Calculated properties

EAM (force field) run on TaPt (space group Cmcm) finished: atomic volume = 17.0 Å³/atom
r²SCAN run on AgCuPS4 (space group I-4), ε_biax = -1.5% in the (001) plane finished: atomic volume = 21.5 Å³/atom
optB88-vdW run on Ba2Zn3 (space group C2/m) finished: atomic volume = 30.4 Å³/atom
GGA-PBEsol run on V2Ir3Ga (space group P4/mmm) finished: atomic volume = 13.6 Å³/atom
LDA run on ordered Zn0.25Cd0.75O (space group Pm-3m) finished: atomic volume = 11.9 Å³/atom
r²SCAN run on BaAg2SiTeS2Se (space group Cm) finished: atomic volume = 26.2 Å³/atom
HISS+SOC run on YHfGe (space group P4/nmm) finished: atomic volume = 22.8 Å³/atom
r²SCAN run on fluorite-type BaF2 finished: atomic volume = 19.7 Å³/atom [observed: volume 19.86 Å³/atom (diffraction)]
r²SCAN run on BaGeF (space group R-3m) finished: atomic volume = 24.0 Å³/atom
r²SCAN run on Ag2InGaTe4 (space group I-4), at 2 GPa finished: atomic volume = 31.1 Å³/atom
CHGNet 0.3.0 (machine-learned potential) run on Sb (space group P4/mmm) finished: atomic volume = 30.2 Å³/atom [observed: Sb (R-3m): volume 29.96 Å³/atom (4 K, diffraction)]
r²SCAN run on Al2NP (space group Pmc21), ε_biax = -1% in the (010) plane finished: atomic volume = 14.5 Å³/atom